Calculated properties

PET-OMat-S (machine-learned potential) predicts that LuSi2NbO8 (space group I-4m2) has a volume of 11.1 Å³/atom.
In the lab, SiSSe (phase not stated) shows a density of 2.67 g/cm³ (orthorhombic, shock-synthesised, X-ray density). r2SCAN+D3(BJ) gives SiSSe (space group Ima2) a density of 2.924 g/cm³, a mean distance to the nearest neighbour of 2.182 Å, a lattice constant a of 5.659 Å, a lattice constant b of 9.810 Å, a lattice constant c of 5.693 Å and a shortest distance from Si to another atom of 2.137 Å.
DFT-PBEsol gives V5Ir (space group Cmmm) an energy of formation of -0.36 eV/atom.
r2SCAN+D3(BJ)-ATM predicts that AlB2-type ScZn2 has an energy of formation of -0.42 eV/atom.
DFT (r2SCAN) gives SrGa2B2N (space group I4/mmm) an energy of formation of -0.41 eV/atom.
DFT-PBEsol predicts that Cs2ScInBr6 (space group R-3) has a computed smallest direct gap of 2.184 eV.
DFT (LDA) predicts that Pb4CdSe2Te3 (space group R3m) (remark: doubtful) has a mean electron mass of 0.15 m_e.
WC predicts that Pb5Si3 (space group Cm) has an energy of formation of 0.44 eV/atom.
r2SCAN+SOC predicts that Ru5Ge (space group P2/m) has a volume of 13.8 Å³/atom.
DFT (r2SCAN) predicts that NiAs-type SnCu (ε_biax = +2% in the (0001) plane, all other strains zero) has a computed band gap of 0.00 eV.
DFT (r2SCAN) predicts that ZrV5C6 (space group P4/mmm) (constrained to the ZrTi5C6 lattice) has a computed band gap of 0.00 eV.
r2SCAN+rVV10 gives Rb2PbCd2Se4 (space group C2/m) a volume of 30.7 Å³/atom.
hybrid DFT (HSE06) gives ScZrGa4 (space group F-43m) a density of states within about 0.2 eV of the Fermi level of 0.320 states/eV per atom, a shear modulus (Hill average) of 78.95 GPa, a Young's modulus (Hill average) of 190.1 GPa, an elastic constant C11 of 223.6 GPa, an elastic constant C12 of 48.68 GPa and an elastic constant C44 of 73.73 GPa.
Experimentally, TiO2 (P21/c) has a volume of 8.68 Å³/atom (diffraction). r2SCAN+D3(BJ) predicts that baddeleyite-type TiO2 (space group P21/c) has a volume of 9.6 Å³/atom.
rSCAN predicts that C15 TiCo2 (space group Fd-3m) has a density of states within about 0.2 eV of the Fermi level of 1.341 states/eV per atom.
In experiments on CoSi (B20 cubic, P213), the highest zone-centre phonon is 423.4 cm⁻¹ (single crystal, 40 K, inelastic neutron scattering). DFT-PBEsol gives CoSi (space group C2/m) (remark: without LO-TO splitting) a top optical phonon of 438 cm-1.
DFT (r2SCAN) predicts that PbCd2ZnSe4 (space group Pm) has a lowest optical phonon at the zone centre (negative if imaginary) of 21.79 cm⁻¹.
DFT (r2SCAN) gives ScInAlN3 (space group P3m1) (-2.25% uniaxial strain along [1-100]) a lowest optical phonon at the zone centre (negative if imaginary) of 133.2 cm⁻¹, a mean lattice thermal conductivity at 300 K of 9.471 W/(m K), a lattice thermal conductivity across the c axis at 300 K of 9.962 W/(m K), a lattice thermal conductivity along the c axis at 300 K of 8.490 W/(m K) and a mean lattice thermal conductivity at 300 K with a single isotope of each element of 9.477 W/(m K).
DFT (LDA) gives BaPt2B2C (space group I4/mmm) a density of states within about 0.2 eV of the Fermi level of 0.163 states/eV per atom.
SevenNet-0 (machine-learned potential) gives NiSn (space group Pm-3m) (remark: without LO-TO splitting) a top optical phonon of 94 cm-1.
DFT (r2SCAN) predicts that Nb4Pd (space group Fmmm) has a volume of 17.3 Å³/atom.
r2SCAN+D3(BJ)-ATM gives CsKOsO4 (space group I-4) a mean electronic relative permittivity of 2.377 and a long-wavelength refractive index (mean over directions) of 1.542.
PET-OMAD-S (machine-learned potential) gives AlGeSb (space group R-3m) an energy of formation of 0.06 eV/atom.
PBEsol+D3(BJ) predicts that KMg2Cd2Bi3 (space group R-3m) has an energy of formation of -0.18 eV/atom.